Computed values

According to vdW-DF-cx, As at the Se position (next to 2 Pd and 1 Sn) in Pd1 Se4 Sn1 [#12] (1 of 24 replaced) (remark: doubtful: it includes the strain energy of another functional's geometry) has a substitution energy E$_{sub}$ of 0.72 eV.
According to MS-PBEl, Y3Pd2 [P4/mbm] (remark: doubtful: it includes the strain energy of another functional's geometry) has a formation enthalpy of -0.75 eV per atom.
At the PBEsol level, Mn3 Rh2 Se8 [#12] (remark: not the ground state) shows a computed E$_g$ of 0.00 eV.
According to HSE06, a free-standing 2D crystal of germanium diarsenide has an a of 3.707 Å, a b of 10.72 Å and a vertical distance between the top and bottom atoms of 5.982 Å.
At the r²SCAN-L level, an Ac1 Na1 Te2(11-20) slab [#166] (9.4-Å-thick slab) (remark: doubtful: it includes the strain energy of another functional's geometry) shows a surface formation energy of 0.57 J/m^2.
At the r2SCAN level, a N1 S1 Sc4(010) slab [#12] (5.0-Å-thick slab) shows an electronic density of states near the Fermi level (within about 0.2 eV) of 1.095 states/eV per atom.
According to PBEsol, a Ga1 S2 Sb1 Te1(010) slab [#9] (13.9-Å-thick slab) has an ionisation energy of 5.21 eV.
According to PBEsol, Ga3Al3SbP2As3 [Cm] has a mass density of 4.244 g/cc, an avg. NN distance r$_{NN}$ of 2.417 Å, an a of 6.940 Å, a b of 12.03 Å, a lattice parameter c of 6.939 Å and a lattice parameter β (conventional cell) of 109.4 deg.
In the lab, Ni3In (P63/mmc) shows a formation enthalpy of -46.93 kJ/mol (298.15 K, experimental value quoted from Schmid). At the TPSS level, Ni3In [P63/mmc] (remark: doubtful: it includes the strain energy of another functional's geometry) shows a formation enthalpy of -0.08 eV per atom.
At the HSE06 level, a Br3 Cs1 Zn1(001) slab [#12] (11.6-Å-thick slab) shows a computed E$_g$ of 5.28 eV.
According to r²SCAN+SOC, a Ge1 Mo1 Zr1(001) slab [#62] (8.3-Å-thick slab) has a vacuum work function of 4.17 eV.
According to HSE06, Al2 Se1 Si1 [#122] has a computed E$_g$ of 1.78 eV.
According to PBEsol, the (010) surface of Pd4Ni2Ge2Si [Amm2] (16.3 Å film) has a surface formation energy of 1.80 J/m^2.
According to PBEsol, a Mg2 Sc1 Zn1(110) slab [#99] (17.8-Å-thick slab) has an electronic density of states near the Fermi level (within about 0.2 eV) of 0.746 states/eV per atom.
According to r²SCAN+rVV10, a neutral Sn monovacancy in Pd5 Sn1 [#155] (in the tin-rich limit, using a cell of 24 atoms) has a defect formation energy of 3.80 eV.
According to r2SCAN, ordered GaAs$_{0.875}$Sb$_{0.125}$ [#6] has an a of 9.644 Å, a b of 4.039 Å and a lattice parameter c of 9.648 Å.
According to PBEsol, a Mg3 Rh4 V1(10-10) slab [#166] (6.2-Å-thick slab) has a computed E$_g$ of 0.00 eV.
According to HLE17, Mn at the Cd position in chalcopyrite cadmium silicon diphosphide (1 of 10 replaced) has a M$_{tot}$ per cell of 5.004 μB and a largest on-site spin moment of 4.415 μB.
At the PBEsol level, Mo at the Mn position in L21 MnCo$_2$Al (1 of 8 replaced) shows an electronic density of states near the Fermi level (within about 0.4 eV) of 0.548 states/eV per atom, a near-E$_F$ spin polarization of 73.10 %, a M$_{tot}$ per cell of 31.01 μB and a largest on-site spin moment of 2.726 μB.
At the PBEsol level, Au5Zn4Al [P4/mmm] shows a computed E$_g$ of 0.00 eV.
At the LDA level, YScInN3 [P4/nmm] shows a computed E$_g$^dir of 0.377 eV.
According to HSE06, an Au4 Sc1 V1(110) slab [#123] (9.7-Å-thick slab) (remark: doubtful: it includes the strain energy of another functional's geometry) has a surface formation energy of 1.06 J/m^2.
At the HISS level, Ca2 Mg1 S3 [#71] shows a computed E$_g$^dir of 4.791 eV and a hole eff. mass (directional harmonic avg.) of 0.546 m₀.
According to r2SCAN, a Ca1 In2 Ni2(010) slab [#12] (8.0-Å-thick slab) has an avg. NN distance r$_{NN}$ of 2.541 Å, a separation of the film's two opposite outermost atomic planes of 6.180 Å and a separation of the closest pair of atoms of 2.311 Å.